Simulation summary

| compound | space group | system | method | remark | result | measured |
|---|---|---|---|---|---|---|
| BiSbSe3 | - | two-dimensional structure | HSE06@PBE | doubtful | ionization energy 5.86 eV | - |
| fluorite-type CoSi2 | Fm-3m | +1% uniaxial strain along [111] | LDA | - | lowest optical phonon at the zone centre (negative if imaginary) 343.2 cm⁻¹ | - |
| rock-salt yttrium monoarsenide | Fm-3m, no. 225 | - | optB88-vdW | - | volume 24.7 Å³/atom | volume 24.21 Å³/atom (diffraction) |
| AgAlSeS | I212121 | -3% biaxial strain in the (001) plane | PBEsol | without LO-TO splitting | highest zone-center phonon frequency 424 cm-1 | - |
| LiNbO6RbTa | R3m, no. 160 | - | MACE-MPA-0 (machine-learned potential) | - | shear modulus (Hill average) 36.77 GPa; Young's modulus (Hill average) 99.30 GPa; Poisson's ratio (Hill average) 0.350; longitudinal speed of sound in a polycrystal 5.293 km/s; transverse speed of sound in a polycrystal 2.542 km/s; elastic Debye temperature 357.5 K | - |
| OsO3 (osmium(VI) oxide) | Pm-3m, no. 221 | - | PBE | - | bulk modulus 232 GPa | - |
| TiC (titanium monocarbide) | Fm-3m, no. 225 | in the unit cell of HfC | MACE-MPA-0 (machine-learned potential) | - | shear modulus (Hill average) 121.3 GPa; Young's modulus (Hill average) 266.3 GPa; elastic constant C11 229.7 GPa; elastic constant C12 50.80 GPa; elastic constant C44 148.8 GPa; Poisson's ratio (Hill average) 0.098 | unstrained TiC (NaCl type, Fm-3m): Poisson's ratio 0.188 (ceramic, 296 K, hot pressed, porosity below 2%); unstrained TiC (cubic, Fm-3m): shear modulus 182 GPa (polycrystal, 293 K, isotropic average from single-crystal data); unstrained TiC (fcc, Fm-3m): Young's modulus 470 GPa |
| Ga3AlAs4 | P-4m2 | - | PBEsol | - | volume 23.0 Å³/atom | - |
| Mo2N3V | P-6m2, no. 187 | - | PBE | doubtful: it includes the strain energy of another functional's geometry | formation energy -0.62 eV/atom | - |
| Ba2O6RuSn | P4/mmm, no. 123 | - | WC | - | density of states within about 0.2 eV of the Fermi level 0.341 states/eV per atom; spin polarisation near the Fermi level -43.78 %; largest spin moment on one atom 1.343 μB | - |
| PtHf3C3Sn | P3m1 | at 6 GPa | AM05 | - | density of states within about 0.2 eV of the Fermi level 0.248 states/eV per atom | - |
| GeO8Pb2Si | Cmm2, no. 35 | - | PBE | - | formation energy -1.28 eV/atom | - |
| zircon-type thulium orthovanadate | - | +2% strain along [110], no Poisson relaxation | PET-OMat-S (machine-learned potential) | - | energy relative to the unstrained cell 2.740 meV/atom; uniaxial stress, positive in tension 3.205 GPa | - |
| FeLi2O3 | C2/m, no. 12 | +2% isotropic strain within the (001) plane | PET-OMat-S (machine-learned potential) | - | volume 9.2 Å³/atom | - |
| BrClK2 | R-3m, no. 166 | - | r²SCAN | - | density 2.398 g/cm³; mean distance to the nearest neighbour 3.199 Å | - |
| Co2Si2Tm | I4/mmm, no. 139 | - | PBE | - | density of states within about 0.2 eV of the Fermi level 1.690 states/eV per atom; spin polarisation near the Fermi level -70.97 %; largest spin moment on one atom 1.432 μB | - |
| ZrPtSe4 | P2/m | - | PBE+D3(BJ) | doubtful | shear modulus (Hill average) 23.13 GPa; Young's modulus (Hill average) 58.45 GPa; Poisson's ratio (Hill average) 0.264 | - |
| LiRh | P-6m2, no. 187 | - | PBEsol | - | volume 13.1 Å³/atom | - |
| MgO4Zn3 | P3m1, no. 156 | - | PBE | - | bulk modulus 125 GPa | - |
| Ru6Ge2Si | P-6 | -0.5% biaxial strain in the (0001) plane | LDA | - | calculated band gap 0.00 eV | - |
| O6SnSr2Ti | I4/m, no. 87 | +3% strain along [001], no Poisson relaxation | HSE06 | - | calculated band gap 4.10 eV | - |
| PbSSeSn | R3m, no. 160 | - | PBEsol | without LO-TO splitting | highest zone-center phonon frequency 185 cm-1 | - |
| MnPS3 (manganese thiophosphate) | - | two-dimensional structure, in the unit cell of MnPSe3 | PBEsol | - | ionization energy 5.40 eV | - |
| K2NiF4-type O4Sr2Zr | - | at p = 12 GPa | PBE | doubtful | mean electron effective mass 0.49 m_e | - |
| wurtzite gallium(III) arsenide | P6_3mc, no. 186 | +1% isotropic strain within the (10-10) plane | PBE | - | energy relative to the unstrained cell 1.931 meV/atom; mean in-plane stress, positive in tension 1.268 GPa | - |
| Sr3TiMoO7 | I4mm | +3% biaxial strain in the (100) plane, other dimensions held | PBEsol | - | density of states within about 0.4 eV of the Fermi level 0.245 states/eV per atom | - |
| InAl5Sb6 | P31m | +2.4% biaxial strain in the (10-10) plane | PBE | - | calculated smallest direct gap 0.480 eV | - |
| Pb2ZrTiO6 (lead zirconate titanate 50/50) | Pmm2, no. 25 | - | rVV10+U | doubtful | hole mass (harmonic mean over directions) 0.552 m_e | - |
| Ga6P5As | P-4m2 | -0.5% uniaxial strain along [100] | GFN1-xTB (tight binding) | - | energy relative to the unstrained cell 0.174 meV/atom; uniaxial stress, positive in tension -0.494 GPa | - |
| BeO4Te | I-4, no. 82 | - | PBEsol | - | lowest optical phonon at the zone centre (negative if imaginary) 150.6 cm⁻¹; mean electronic relative permittivity 3.127; long-wavelength refractive index (mean over directions) 1.768; birefringence (extraordinary less ordinary index) 0.054 | - |
| NaCl-type hafnium monocarbide | - | [001] axis strained uniaxially by +1% | PBE+SOC | - | density of states within about 0.2 eV of the Fermi level 0.137 states/eV per atom; energy relative to the unstrained cell 1.743 meV/atom; uniaxial stress, positive in tension 4.461 GPa | - |
| Pb2SeTe | Pm | - | PBE | - | calculated band gap 0.59 eV | PbSe0.5Te0.5 (alloy, Fm-3m): band gap 0.3 eV (300 K, optical gap) |